Simulation summary

[r²SCAN+rVV10] Re2Ti2Se7Te [Pm] (remark: doubtful: it includes the strain energy of another functional's geometry): formation energy = -0.65 eV/atom
[SevenNet-l3i5 (machine-learned potential)] lead tin ruthenium oxide Pb2SnRuO6 [P4/mmm]: formation energy = -1.10 eV/atom
[PBE] rock-salt CaS [Fm-3m]: formation energy = -2.17 eV/atom [measured: formation enthalpy -480 kJ/mol (298 K)]
[PBE+D3(BJ)] MgSiAs2 [Pna21]: formation energy = -0.27 eV/atom
[PBE] yttrium scandium nitride YScN2 [P3m1]: formation energy = -1.77 eV/atom
[PBE] AlTaTe4 [P-6m2] (remark: doubtful: it includes the strain energy of another functional's geometry): formation energy = -0.17 eV/atom
[PBEsol] Ba2Zr2Hf3O12 [R-3]: formation energy = -3.45 eV/atom
[PBEsol] magnesium manganese iron oxide Mg2MnFeO6 [P4/mmm]: formation energy = -1.65 eV/atom
[PBE] Al4InAs3Sb2 [R3m] (remark: doubtful: it includes the strain energy of another functional's geometry): formation energy = -0.29 eV/atom
[MACE-MPA-0 (machine-learned potential)] hafnium zirconium oxide HfZr3O8 [Pmmm]: formation energy = -3.54 eV/atom
[PBE] intermetallic GaCu2Zn [P4/mmm]: formation energy = -0.06 eV/atom
[PBE] HfMoB4 [Pmmm] (remark: doubtful: it includes the strain energy of another functional's geometry): formation energy = -0.68 eV/atom
[LDA] Hg2Mn6CN [P4/mmm] (remark: doubtful: it includes the strain energy of another functional's geometry): formation energy = 0.10 eV/atom
[LDA] Ru4GeSn3 [R3]: formation energy = -0.08 eV/atom
[PBEsol] dinickel silicide (Ni2Si) [P-62m]: formation energy = -0.63 eV/atom [measured: Ni2Si (anti-PbCl2 type, low-temperature form, Pnma): formation enthalpy -132 kJ/mol, or -0.455 eV/atom (298 K)]
[PET-OMAD-S (machine-learned potential)] copper indium silicide CuInSi [I4mm] (remark: doubtful: it includes the strain energy of another functional's geometry): formation energy = 0.22 eV/atom
[MACE-MPA-0 (machine-learned potential)] Ca4CSeI2 [C2/m]: formation energy = -1.16 eV/atom
[MS2] full-Heusler Ga2RhLi (remark: doubtful: it includes the strain energy of another functional's geometry): formation energy = -0.58 eV/atom
[MACE-MPA-0 (machine-learned potential)] Ti2Pb2P3Cl3 [P-6m2]: formation energy = -0.63 eV/atom
[LDA] intermetallic FePt2Ni [P4/mmm] (remark: doubtful: it includes the strain energy of another functional's geometry): formation energy = -0.13 eV/atom
[LAK] titanium molybdenum niobium oxide TiMo2NbO8 [Cmm2] (remark: doubtful: it includes the strain energy of another functional's geometry): formation energy = -2.61 eV/atom
[optB88-vdW] zirconium vanadium titanium silicide ZrVTi2Si4 [Cmmm]: formation energy = -0.41 eV/atom
[LDA] CrTiO2Br2 [Pmm2] (remark: doubtful: it includes the strain energy of another functional's geometry): formation energy = -2.11 eV/atom
[PET-MAD-S 1.6 (machine-learned potential)] tantalum tungsten carbide Ta3WC2 [P-3m1], P-3m1 order with 12% unlike pairs: formation energy = -0.55 eV/atom
[optB86b-vdW] W3V2C2N3 [Pm] (remark: doubtful: it includes the strain energy of another functional's geometry): formation energy = -0.69 eV/atom
[PBE] Al3PAs2 [P3m1]: formation energy = -0.53 eV/atom
[PBEsol] intermetallic InPtZn [Imma]: formation energy = -0.35 eV/atom
[revPBE] Ta2TiC3 [P-3m1] (remark: doubtful: it includes the strain energy of another functional's geometry): formation energy = -0.76 eV/atom
[r2SCAN] calcium-ferrite-type Co2CaO4: formation energy = -1.92 eV/atom
[PBE+U] CrSeO3F [P21/c]: formation energy = -1.97 eV/atom
[r2SCAN] tantalum niobium nitride TaNbN [P31m]: formation energy = -1.07 eV/atom
[PBE] intermetallic Sm7V6Al7 [P-3m1]: formation energy = -0.09 eV/atom